Task: estimate the HSE06 result for Mn2GeAl (space group P4/mmm).
Answer: net magnetic moment μ 1.54 Bohr magnetons per atom

Task: estimate the PBEsol result for CrNaTe2 (space group #166) (on the lattice of AgCrTe2).
Answer: net magnetic moment μ 0.75 Bohr magnetons per atom
Experimentally, unstrained CrNaTe2 (P-3m1) has a saturation moment per atom of 0.65 μB (single crystal, in a saturating field, 2 K, SQUID magnetometry).